Compound  Space group  System  Functional  Remark  Result  experiment
Ti2N2Se  P-3m1, #164  -  r2SCAN, with faces that PET-OMat relaxed and DFT didn't  -  E_f of a 5 nm particle (ML-relaxed slabs, no DFT relaxation) -1.445 eV atom⁻¹  -
kyanite-type Al2GeO5  -  -  HSE06  -  theoretical energy band gap 6.04 eV  -
CaLuAg2  Fm-3m, #225  -  r²SCAN  -  ρ 7.72 g/cm3; energy above the lowest-energy combination of other phases 60 meV per atom; cohesive energy 3.29 eV atom⁻¹; density of states at the Fermi energy 0.68 per eV per atom  -
LiRu2Al3  P4/mmm, #123  (001) facet  r2SCAN+rVV10  -  γ_surf 1.06 J/m²  -
Zr3Tl2N2  R-3m  -  r²SCAN  -  ρ 9.70 g/cm3; energy above the lowest-energy combination of other phases 119 meV per atom; cohesive energy 5.47 eV atom⁻¹; density of states at the Fermi energy 0.60 per eV per atom  -
BaGaF5  P212121  -  NEVPT2  -  energy of the ⁴T2 crystal-field band of trivalent chromium 2.04 eV; Cr³⁺ ⁴T1(F) band energy 3.10 eV  -
LuUSi  P4/nmm, #129  species: Si  r²SCAN  -  negative of the energy of reaction with solid silicon 1.01 eV per Si atom; first-stage gravimetric Si uptake capacity 2.1 %  -
Pd/Ir(111), 90 °C  -  -  VASP (RPBE)  -  energy change of the most favourable swap with the second atomic layer 0.57 eV; desorption temperature 322 K; fractional surface coverage (θ) of CO 0.49 ML  -
Zr2Rh  I4/mcm, #140  -  PBE  -  ρ 7.91 g/cm3; energy above the lowest-energy combination of other phases -8 meV per atom; cohesive energy 6.60 eV atom⁻¹; density of states at the Fermi energy 1.53 per eV per atom  -
PrBS3  Pna21  -  r²SCAN  -  formation energy -1.47 eV atom⁻¹  -
Hf(HPO3)2  P21/c, #14  -  r2SCAN+rVV10  -  ρ 4.09 g/cm3; energy above the lowest-energy combination of other phases -16 meV per atom; cohesive energy 5.58 eV atom⁻¹  -
K2BaSnTe4  I-42m  -  HSE06  -  theoretical smallest direct band-gap energy Eg,dir 1.56 eV  -
half-Heusler TiRhSb  -  (110) facet  r2SCAN+rVV10  -  VBM depth below vacuum 4.40 eV  -
Y2Fe  I4/mcm, #140  no spin  PBE  -  theoretical energy band gap 0.00 eV  -
Os2P  Fm-3m  -  PBE  -  ρ 15.70 g/cm3; cohesive energy 6.60 eV atom⁻¹; density of states at the Fermi energy 1.01 per eV per atom  -
Ga2In2As2PSb with −2% applied strain  -  -  VASP (mBJ)  -  log10(direct Auger coefficient Cn) -29.89 cm⁶/s; height of the lowest side valley (X or L) 0.369 eV  -
Zn ZIF with F at position 2 and F at 4 and 5  -  -  Ours   (PBE-D4)  -  elastic modulus under isotropic strain 5.95 GPa; relative static permittivity εr(0) 1.97; ρ 1.27 g/cm3  -
K3Au5In  Imma, #74  (011) facet  r2SCAN+rVV10  -  γ_surf 0.67 J/m²  -
GaN:Mg (N_Mg = 10^15 cm⁻³, T_growth = 750 °C, anion share = 1)  -  -  VASP (PBEsol with hybrid band edges)  -  acceptor level measured from the valence-band edge 0.529 eV  -
Na2S  Pnma, #62  -  r²SCAN  -  ρ 2.04 g/cm3; energy above the lowest-energy combination of other phases 35 meV per atom; cohesive energy 2.94 eV atom⁻¹  Na2S (C1, Fm-3m): density 1.856 g/cm³; Na2S (Fm-3m): cohesive energy 204.7 kcal/mol, or 2.959 eV per atom (experimental atomization energy per formula unit)
cubic perovskite KCaH3  -  -  r²SCAN  -  ionisation energy of a hydrogen-like donor 50.06 meV; aB* of a hydrogen-like donor 8.5 Å; static dielectric constant for point-charge screening 17.4  -
LaOI  P4/nmm, #129  -  HSE06  -  theoretical smallest direct band-gap energy Eg,dir 4.59 eV  optical gap 4.82 eV (powder, diffuse reflectance edge)
Cr2N  P-31m, #162  -  r²SCAN  -  formation energy -0.39 eV atom⁻¹  formation enthalpy -30.5 kcal/mol (298 K)
B-doped diamond (C) with a dopant concentration of 10^20.35 cm⁻³, annealed at 700 °C after growth at 1700 °C and a hydrogen pressure of 10^−1 bar  -  -  Ours   (r2SCAN)  hydrogen from H2 or its compound with the anion, whichever gives it the lower chemical potential; an upper limit  compensating charge density (log10 of the value in cm⁻³) 12  -